monoclinic ordered Si0.5Ge0.25Sn0.25 (Cm)
functional: PET-OMat-S (machine-learned potential)
energy of formation: 0.3 eV per atom

Janus PtSSe (P3m1), neutral S-on-Se antisite, 27-atom cell, from the pure elements
functional: PBE+D3(BJ)
defect formation energy: -0.1 eV

MoWSe4 (C2/m)
functional: rev-vdW-DF2
theoretical band gap: 0.8 eV
experiment: Mo0.5W0.5Se2 (monolayer, P63/mmc): optical gap 1.65 eV (monolayer, 12 K, photoluminescence)

beta-indium monoselenide, isolated sheet, 1L
functional: r²SCAN+D3(BJ)
mean electron mass: 0.20 electron masses

(11-20) rhombohedral SnSi4C3Ge2 surface (R3m), 3.5 Å thick film
functional: PBE
theoretical smallest direct gap: 0.673 eV

(10-11) hexagonal NbCo6Ge6 surface (P6/mmm), 3.7 Å thick film
functional: PBEsol
mean distance to the nearest neighbour: 2.303 Å
distance between the film's outermost nuclei: 3.764 Å
shortest distance between two atoms: 2.219 Å

(0001) hcp copper surface, 8.4 Å thick film
functional: PBE
surface energy: 1.3 J/m²
experiment: Cu (fcc, Fm-3m): mean surface energy 1.7 J/m²

monoclinic In3Ga3AlBN8 (Cm)
functional: GFN1-xTB (tight binding)
volume: 13 Å³ per atom